GGA-PBE gives neutral antisite palladium on the magnesium sublattice in AuCu3-type MgPd3 (32-atom cell) (remark: doubtful) a mean density of states in a window of roughly ±0.4 eV centred on EF of 0.848 states/eV per atom.
LAK predicts that a neutral vacant titanium site (site 4 of 5) in Ni1 Si8 Ti7 in Cm, monoclinic (32-atom cell, from the pure elements) (remark: doubtful: it includes the strain energy of another functional's geometry) has a defect formation energy of 3.29 eV.
GGA-PBEsol gives an alpha-dilithium oxide(111) slab (16.0 Å film) (remark: doubtful: it includes the strain energy of another functional's geometry) a γ_surf of 0.63 J/m2.
r2SCAN+D3(BJ) predicts that S5 Te3 Ti1 V1 W2 in Cm, monoclinic has a volume of 20.7 Å³ per atom.
PET-OMat-S (machine-learned potential) gives a neutral vacant silicon site (site 2 of 2) in ordered Hf0.5Zr0.5SiO4 in I-4m2, tetragonal (36-atom cell, from the pure elements) a defect formation energy of 14.62 eV.
revTPSS gives a neutral P interstitial in TaNb5AsP5 in Cm (36-atom cell, from the pure elements) (remark: doubtful: it includes the strain energy of another functional's geometry) a defect formation energy of 2.76 eV.
GGA-PBE gives Ta substituting for Hf in a sheet of WHfSTe3 (25% Ta) a mean density of states in a window of roughly ±0.4 eV centred on EF of 0.508 states/eV per atom.
r²SCAN gives an ordered Zr0.5Ti0.5O2(100) slab in Pmn21, orthorhombic (5.8 Å film) a calculated electronic band gap of 4.60 eV. Experimentally, bulk Zr0.5Ti0.5O2 (alloy, Pbcn) has a band gap of 3.65 eV (diffuse reflectance at room temperature).
LDA predicts that B2 rhodium aluminide in Pm-3m, cubic (remark: doubtful: it includes the strain energy of another functional's geometry) has a heat of formation of -1.09 eV per atom. As measured, RhAl (Pm-3m) has a formation enthalpy of -212.7 kJ/mol (powder, direct synthesis calorimetry).
GGA-PBEsol gives a MnP-type palladium monogermanide(001) slab in Pnma, orthorhombic (12.7 Å film) a calculated electronic band gap of 0.00 eV.
GGA-PBEsol predicts that a β-trisilicon tetranitride(0001) slab (7.3 Å film) has a calculated electronic band gap of 1.74 eV. Experimentally, bulk Si3N4 (amorphous) has a band gap of 5.0 eV (298 K).
GGA-PBE predicts that the (110) surface of beta-Sn in I41/amd (4.2 Å film) has a γ_surf of 0.41 J/m2. Experiment gives Sn (I41/amd) a mean surface energy of 0.685 J/m² (in Sn vapour, wire stretching).
LDA predicts that Ag3 Ta2 W3 in R-3m, rhombohedral (remark: doubtful: it includes the strain energy of another functional's geometry) has a heat of formation of 0.74 eV per atom.
LDA gives ordered RuGe0.5Si0.5 in P21, monoclinic (remark: doubtful: the gap is so narrow that the bands may be crossed or inverted) a calculated electronic band gap of 0.12 eV. When RuGe0.5Si0.5 (alloy, P213) is measured, the band gap is 0.2 eV (electrical transport).
SevenNet-l3i5 (machine-learned potential) predicts that Ag substituting for Mg in MgLu2S4 in I41/amd (1 in 4) has a ΔE_sub of 2.85 eV.
HSE gives an As2 Be2 Ca1(11-20) slab in P-3m1, trigonal (7.6 Å film) an E_vac − E_VBM of 4.43 eV.
TPSS predicts that Bi1 O4 S1 Se1 Y3 in Amm2, orthorhombic has an orientationally averaged effective hole mass (harmonic average) of 1.259 m_0.
LDA gives ordered MnSe0.5Te0.5 in Cm, monoclinic a highest spin moment of any atom of 4.229 μ_B.
GGA-PBE gives a Ge2 Si2 Ta1 W1(010) slab in Amm2, orthorhombic (9.3 Å film) a work function φ of 4.25 eV.
rev-vdW-DF2 gives the (001) face of MnAs (manganese monoarsenide) in Pnma, orthorhombic (11.9 Å film) a work function φ of 4.90 eV.
MACE-MPA-0 (machine-learned potential) predicts that a neutral vacant tin site (site 1 of 4) in ordered PbSn2S1.5Se1.5 in Pm, monoclinic (24-atom cell, from the pure elements) has a defect formation energy of 0.67 eV.
GGA-PBE gives the (100) face of ZnSnO3 (zinc tin trioxide) in C2/m, monoclinic (12.6 Å film) an average nearest-neighbour interatomic distance of 1.980 Å, an extent of the slab's atomic coordinates along the surface normal of 10.65 Å and a minimum interatomic distance of 1.926 Å.
LDA gives a two-dimensional (2D) nanosheet of Hf1 S1 Se1 in P3m1, trigonal (2 layers) (remark: doubtful) an E_vac − E_VBM of 5.99 eV.
LDA predicts that an antimony-on-tellurium substitution in ordered Zn0.5Hg0.5S0.5Te0.5 in Pmm2, orthorhombic (1 in 8) (remark: doubtful) has a total magnetization of the cell of 0.243 μ_B and a highest spin moment of any atom of 0.079 μ_B.
mBJ predicts that neutral antisite boron on the phosphorus sublattice in B6 N5 P1 in R3, rhombohedral (48-atom cell) has a total magnetization of the cell of 2 μ_B and a highest spin moment of any atom of 0.553 μ_B.
GGA-PBE predicts that a N5 Nb1 Ti4(001) slab in Immm, orthorhombic (7.6 Å film) has a mean density of states in a window of roughly ±0.2 eV centred on EF of 0.617 states/eV per atom.
LDA gives a C1 Si5(100) slab in I-4m2, tetragonal (7.1 Å film, hydrogen-capped) an E_vac − E_VBM of 4.07 eV.
WC gives the (11-20) surface of In2GaP2Sb in P3m1 (6.4 Å film) a CBM depth below vacuum of 4.57 eV.
LDA gives a neutral Mo-on-Nb antisite in Nb2W2Mo in I4/mmm (25-atom cell, from the pure elements) a defect formation energy of 0.12 eV.
rev-vdW-DF2 gives a FeB-type hafnium monosilicide(100) slab (10.2 Å film) (remark: doubtful: it includes the strain energy of another functional's geometry) a γ_surf of 2.75 J/m2.
GGA-PBEsol predicts that an ordered Cd0.5Zn0.5Se(11-20) slab in P3m1, trigonal (4.1 Å film) has a calculated Eg (direct) of 2.401 eV. Experimentally, bulk Cd0.5Zn0.5Se (alloy, F-43m) has a band gap of 2.1 eV (experimental value quoted from Adachi's 2009 compilation).
GGA-PBEsol gives a 4H-carborundum(10-10) slab in P63mc, hexagonal (10.7 Å film, hydrogen-capped) a CBM depth below vacuum of 2.32 eV.